Computed values

Bi2O2Se in I4/mmm by PET-OMat-S (machine-learned potential) → average volume per atom 19.1 Å³/atom; vs experimental value: volume = 18.49 Å³/atom (diffraction)
monoclinic CdLi2SSe2SiTe in Cm, monoclinic by PBEsol → average volume per atom 23.8 Å³/atom
orthorhombic CoNi4 in Immm, orthorhombic by SOGGA → average volume per atom 10.3 Å³/atom
tetragonal Ga2N4ScY in P4mm, tetragonal by LC-ωPBE → average volume per atom 11.3 Å³/atom